- CuGeAs (space group F-43m): LDA lowest optical phonon at the zone centre (negative if imaginary) 110.8 cm⁻¹
- tetragonal CdGeS₂ (space group I4/mcm, No. 140): PBE density of states within about 0.4 eV of the Fermi level 0.277 states/eV per atom
- cubic TiPdZn₂ (space group Fm3̄m, No. 225): r2SCAN volume 14.4 Å³/atom
- cubic ZrC (space group Fm3̄m, No. 225), fixed TaC cell: PET-MAD-S 1.6 (machine-learned potential) bulk modulus 381 GPa; vs expt.: unstrained ZrC (rock salt, Fm-3m): bulk modulus 223.1 GPa (single crystal, from stiffness constants)
- tetragonal LaTaO₄ (space group P4̄m2, No. 115), fixed YTaO₄ cell: PBEsol lowest optical phonon at the zone centre (negative if imaginary) -152.7 cm⁻¹
- cubic FePd₃ (space group Pm3̄m, No. 221), fixed FeCo₃ cell: PBE lowest optical phonon at the zone centre (negative if imaginary) 220.5 cm⁻¹
- tetragonal CsRbClI (space group P4mm, No. 99): PBEsol mean electron mass 0.38 m_e
- monoclinic InGaAl₂Sb₄ (space group Cm, No. 8), uniaxial strain ∥ [001]: +0.5%: PET-OMat-S (machine-learned potential) volume 31.7 Å³/atom
- monoclinic Ge₂Bi₂Te₅ (space group Cm, No. 8), uniaxial strain ∥ [100]: +1.5%: HSE06@PBE theoretical smallest direct gap 0.624 eV
- CdHgS2 (space group P3m1): PW91 volume 25.9 Å³/atom
- rhombohedral Ti₃V₂C₂N₃ (space group R3m, No. 160), [0001]–[11̄00] shear strain: +5.4%: PW91 density of states within about 0.2 eV of the Fermi level 0.430 states/eV per atom
- orthorhombic HfSn₂SiO₈ (space group Cmmm, No. 65), (001)-plane biaxial strain: +3%, cell clamped out of plane: PBE mean electron mass 0.24 m_e
- trigonal ordered SnS₀.₅Se₁.₅ (space group P3̄m1, No. 164), (0001)-plane biaxial strain: +3%: MACE-MPA-0+D3(BJ) (machine-learned potential) volume 25.9 Å³/atom
- monoclinic ordered Ge₀.₇₅Sn₀.₂₅ (space group C2/m, No. 12): GFN1-xTB (tight binding) (remark: without LO-TO splitting) top optical phonon 244 cm-1
- rhombohedral CdMnSSe (space group R3m, No. 160): PBE (remark: not the ground state) largest spin moment on one atom 4.266 μB
- Al5P3As2 (space group I-4m2), -2.25% biaxial strain in the (110) plane: AM05 volume 21.0 Å³/atom
- tetragonal SrHfO₃ (space group I4/mcm, No. 140): PBE lowest optical phonon at the zone centre (negative if imaginary) -76.67 cm⁻¹, mean electronic relative permittivity 4.369, long-wavelength refractive index (mean over directions) 2.090, birefringence (extraordinary less ordinary index) 0.029
- InPS4 (space group I-4), +0.75% biaxial strain in the (100) plane: r2SCAN lattice constant c 9.114 Å, density 3.009 g/cm³, mean distance to the nearest neighbour 2.125 Å, shortest distance from S to its first shell of neighbours 2.049 Å, longest distance from S to its first shell of neighbours 2.051 Å, strain normal to the (100) plane -0.502 %; vs expt.: unstrained InPS4 (tetragonal, I-4): c = 9 Å, density 3.177 g/cm³ (calculated from X-ray cell)
- BiNbO4 (space group Cmmm): r2SCAN mean electron mass 0.61 m_e
- cubic VB (space group Fm3̄m, No. 225): RPBE volume 10.0 Å³/atom; vs expt.: VB (Cmcm): volume 9.16 Å³/atom (295 K, diffraction)
- trigonal AgCoNiAl₃ (space group P3m1, No. 156): PBE density 6.322 g/cm³, mean distance to the nearest neighbour 2.490 Å, lattice constant a 4.182 Å, lattice constant c 5.316 Å, mean distance from the Ag site to its 8 nearest neighbours 2.638 Å
- monoclinic Cd₄SSeTe₂ (space group Pm, No. 6), under 2 GPa pressure: HSE06 theoretical smallest direct gap 1.078 eV
- ε-Ti₂N: PBE density of states within about 0.2 eV of the Fermi level 0.493 states/eV per atom
- La2Se3 (space group R-3m): PET-OMat-S+D3(BJ) (machine-learned potential) shear modulus (Hill average) 13.16 GPa, Young's modulus (Hill average) 34.66 GPa, elastic constant C11 66.81 GPa, elastic constant C12 25.64 GPa, elastic constant C13 21.71 GPa, elastic constant C33 32.56 GPa
- cubic ordered Ge₂.₅Si₀.₅N₄ (space group F4̄3m, No. 216), uniaxial strain ∥ [111]: +3%: PBE+D3(BJ) (remark: doubtful) hole mass (harmonic mean over directions) 1.000 m_e
- Sb₂S₃, two-dimensional structure: HSE03 theoretical smallest direct gap 1.845 eV
- trigonal Al₅InSb₆ (space group P31m, No. 157): optB88-vdW (remark: doubtful: it includes the strain energy of another functional's geometry) energy of formation -0.23 eV/atom
- cubic Zr₃Sc (space group Pm3̄m, No. 221): MACE-MPA-0 (machine-learned potential) longitudinal speed of sound in a polycrystal 4.475 km/s, transverse speed of sound in a polycrystal 2.361 km/s, elastic Debye temperature 275.8 K
- tetragonal Rb₂K₄Mn₂O₅ (space group P4₂/mnm, No. 136): PBE+U lattice constant a 6.925 Å, lattice constant c 12.22 Å
- cubic SrTiO3 (space group Pm-3m), +0.8% biaxial strain in the (001) plane: LDA volume 11.6 Å³/atom; vs expt.: unstrained SrTiO3 (Pm-3m): volume 11.91 Å³/atom (diffraction)
- trigonal HfAsI (space group P3m1, No. 156), (0001)-plane biaxial strain: +2%, cell clamped out of plane: PBE+D3(BJ) static permittivity 19.7
- CdZn3O4 (space group Cm), at 4 GPa: PBE theoretical smallest direct gap 0.341 eV; vs expt.: CdZn3O4 (alloy, P63mc): band gap 2.46 eV (film, near-band-edge luminescence)